Computed values

According to DFT (r2SCAN), orthorhombic LiCuVO4 has a computed energy band gap of 1.1 eV. Experimentally, it has an optical gap of 2.15 eV (single crystal, along b, ellipsometry on cooling).
At the DFT (r2SCAN) level, Ba4Ti11O26 (P1) shows a Froehlich coupling parameter of the electron polaron of 5.55 and a mean longitudinal optical phonon energy of 76 meV.
According to r2SCAN+SOC, electron carriers in Ag3NbS4 (#215) has a Seebeck coefficient α for a doping density of 1e+18/cm³ at 900 K of -762 μV/K, a Seebeck coefficient α for a doping density of 1e+19/cm³ at 900 K of -563 μV/K, a Seebeck coefficient α for a doping density of 1e+20/cm³ at 900 K of -365 μV/K and a Seebeck coefficient α for a doping density of 1e+21/cm³ at 900 K of -170 μV/K.
At the r2SCAN+SOC level, positive charge carriers (holes) in ZnNi(CN)4 (#132) (remark: The holes are so heavy that they may hop rather than move in bands, which the calculation assumes) shows a Seebeck coefficient α for a doping density of 1e+18/cm³ at 300 K of 805 μV/K, a Seebeck coefficient α for a doping density of 1e+19/cm³ at 300 K of 607 μV/K, a Seebeck coefficient α for a doping density of 1e+20/cm³ at 300 K of 408 μV/K and a Seebeck coefficient α for a doping density of 1e+21/cm³ at 300 K of 205 μV/K.
According to r2SCAN+rVV10, Bi2Ge2Se5 (#164) has an E_above_hull of 41 meV atom⁻¹, a cohesion energy of 3.28 eV atom⁻¹, a mass density of 6.83 g cm⁻³ and a heat of formation with spin-orbit effects included of -0.254 eV atom⁻¹.
At the HSE06+SOC level, electron carriers in HgBr2 (#164) shows a Seebeck coefficient α for a doping density of 1e+18/cm³ at 900 K of -468 μV/K, a Seebeck coefficient α for a doping density of 1e+19/cm³ at 900 K of -274 μV/K and a Seebeck coefficient α for a doping density of 1e+20/cm³ at 900 K of -115 μV/K.
According to r2SCAN+rVV10 and r2SCAN, TlPbI3 (Cmcm) has a Froehlich coupling parameter of the electron polaron of 2.49, an electron polaron binding energy of 32 meV, a polaron effective mass m*_p (electron) of 0.68 mₑ and a mean longitudinal optical phonon energy of 13 meV.
At the r2SCAN and r2SCAN+rVV10 level, LaRhTe (#216) (remark: signs depend on the cell's orientation) shows a Pockels coefficient r41 of -1.83 pm/V.